Simulation summary

r²SCAN predicts that ordered Cd<sub>0.5</sub>Zn<sub>0.5</sub>GeAs<sub>2</sub> [I-4, tetragonal] has an a-axis length of 5.821 angstrom, a lattice constant c of 11.29 angstrom, a theoretical density of 5.404 g/cc, a mean nearest-neighbor separation of 2.469 angstrom and an average distance from Ge to its 4 nearest neighbors of 2.448 angstrom.
GGA-PBEsol predicts that B19 MoRh has an a-axis length of 4.381 angstrom, a b-axis length of 2.721 angstrom, a lattice constant c of 4.780 angstrom, a theoretical density of 11.59 g/cc, a mean nearest-neighbor separation of 2.683 angstrom and a shortest interatomic contact of 2.683 angstrom.
r2SCAN+rVV10 gives CoTeMoO<sub>6</sub> [P2<sub>1</sub>2<sub>1</sub>2, orthorhombic] (remark: not the ground state) an a-axis length of 5.043 angstrom, a b-axis length of 5.211 angstrom, a lattice constant c of 8.747 angstrom, a theoretical density of 5.469 g/cc, a mean nearest-neighbor separation of 1.849 angstrom and an average spacing between adjacent layers of 8.746 angstrom. Experimentally, CoTeMoO6 (P21212) has a = 5.057 Å (single crystal, 293 K, single-crystal X-ray diffraction, on the paper's own axes).
r²SCAN gives P<sub>Te</sub> (site 1 of 2) in Y<sub>8</sub>BTe<sub>4</sub>Se<sub>3</sub> [R-3m, rhombohedral] (1 of 8 replaced) an a-axis length of 8.289 angstrom, a lattice constant c of 20.76 angstrom, a mean distance between the dopant and its 6 nearest neighbours of 3.056 angstrom and an atomic volume change ΔΩ/Ω<sub>0</sub> of -1.672 %.
r²SCAN predicts that Ge<sub>Al</sub> in V<sub>3</sub>W<sub>2</sub>Al [P4/mmm, tetragonal] (1 of 4 replaced) has an a-axis length of 3.130 angstrom, a lattice constant c of 8.788 angstrom, a mean distance between the dopant and its 14 nearest neighbours of 2.815 angstrom and an atomic volume change ΔΩ/Ω<sub>0</sub> of -0.420 %.
r²SCAN gives V substituting for Ta in HfTaC2 [R-3m] (1 in 7) an a-axis length of 3.196 angstrom, a lattice constant c of 15.73 angstrom, a mean distance between the dopant and its 6 nearest neighbours of 2.216 angstrom and an atomic volume change ΔΩ/Ω<sub>0</sub> of -1.060 %.
r²SCAN gives RhPt<sub>4</sub> [I4/m, tetragonal] an a-axis length of 6.199 angstrom, a lattice constant c of 3.910 angstrom, a theoretical density of 19.52 g/cc, a mean nearest-neighbor separation of 2.760 angstrom and an average distance from Rh to its 12 nearest neighbors of 2.766 angstrom.
GGA-PBEsol gives Ni substituting for Co in L12 TiCo3 [Pm-3m] (1 in 24) an a-axis length of 3.529 angstrom, a mean distance between the dopant and its 12 nearest neighbours of 2.503 angstrom and an atomic volume change ΔΩ/Ω<sub>0</sub> of 0.083 %.
r²SCAN predicts that SrRuFeGe2 [I-4m2] has an a-axis length of 4.062 angstrom, a lattice constant c of 11.36 angstrom, a theoretical density of 6.905 g/cc, a mean nearest-neighbor separation of 2.608 angstrom and a shortest interatomic contact of 2.454 angstrom.
r²SCAN predicts that Au<sub>V</sub> in L10 VIr [P4/mmm, tetragonal] (1 of 16 replaced) has an a-axis length of 2.741 angstrom, a lattice constant c of 3.662 angstrom, a mean distance between the dopant and its 12 nearest neighbours of 2.737 angstrom and an atomic volume change ΔΩ/Ω<sub>0</sub> of 0.857 %.
GGA-PBEsol predicts that Nb<sub>Cr</sub> in MoCrC<sub>2</sub> [P6<sub>3</sub>/mmc, hexagonal] (1 of 8 replaced) has an a-axis length of 2.835 angstrom, a lattice constant c of 10.87 angstrom, a mean distance between the dopant and its 6 nearest neighbours of 2.171 angstrom and an atomic volume change ΔΩ/Ω<sub>0</sub> of 2.222 %.
r2SCAN+D3(BJ) gives NbW2ReSe8 [Imm2] an a-axis length of 3.311 angstrom, a b-axis length of 26.14 angstrom and a lattice constant c of 5.734 angstrom.